DFT results

Compound	Symmetry	Case	Method	Remark	Result	measured
Ba3Al2Sn2	Immm	-	rVV10	-	computed band gap 0.00 eV	-
L10 FePt	P4/mmm	-0.5% biaxial strain in the (001) plane	LDA	-	lowest ω_opt(Γ) (< 0 if imaginary) 169.6 cm^-1	-
w-BN	-	+1% uniaxial strain along [11-20]	non-SCC DFTB (tight binding)	-	cell volume per atom 6.4 Å³/atom	unstrained BN (F-43m): volume = 5.91 Å³/atom (diffraction)
cubic Ca3Pb	Pm-3m, #221	-1% biaxial strain in the (110) plane	PBEsol	-	strain energy 1.587 meV atom⁻¹; average in-plane stress (tensile positive) -0.764 GPa	-
tetragonal CdPbO2	P4mm, #99	on the lattice of MgPbO2	PBE0@PBE	-	computed direct gap E_g,dir 2.542 eV	-
monoclinic SnZnO2	Cm, #8	at 12 GPa	AM05+U	doubtful: it includes the strain energy of another functional's geometry	enthalpy difference with respect to the R-3m structure -189.8 meV atom⁻¹	-
trigonal PbSnCO	P3m1, #156	-	rev-vdW-DF2	-	cell length a 3.668 angstrom; cell parameter along the c axis 6.599 angstrom; calculated density 7.645 g cm⁻³; average nearest-neighbor distance 2.221 angstrom	-
tetragonal HfZr4S10	I4/m, #87	-	PBE	-	heat of formation -1.34 eV atom⁻¹	-
Y4Sc2AlInN8	Pm	-	HSE06	-	computed band gap 1.62 eV	-
orthorhombic SnSi3O8	Fmm2, #42	at 4 GPa	LDA	-	electron effective mass m* 0.97 m0	-
orthorhombic BaCd2Sb2	Cmc21, #36	-	PET-OMat-S (machine-learned potential)	-	lowest ω_opt(Γ) (< 0 if imaginary) -40.37 cm^-1	-
LaScGa2O6	P4/mmm	-	PBE	without LO-TO splitting	highest optical phonon frequency at Γ 790 cm^-1	-
rhombohedral Eu2OTe	R-3m, #166	+2.4% uniaxial strain along [11-20], other dimensions held	PBE	-	Fermi-surface average of v_F 1.388 10⁵ m/s; largest atomic spin magnetic moment 6.603 μ_B; strain energy 2.530 meV atom⁻¹; σ_uniaxial (tensile > 0) 1.573 GPa	-
MgSiNSb	P3m1	-2% uniaxial strain along [0001]	PBEsol	without LO-TO splitting	highest optical phonon frequency at Γ 873 cm^-1	-
HfSn3Se8	P-3m1	-2.4% biaxial strain in the (0001) plane	PBE+D3(BJ)	-	computed direct gap E_g,dir 0.301 eV	-
tetragonal ZrO2	-	+1% biaxial strain in the (110) plane	rigid-ion Morse (force field)	doubtful	strain energy 5.018 meV atom⁻¹; average in-plane stress (tensile positive) 7.186 GPa	-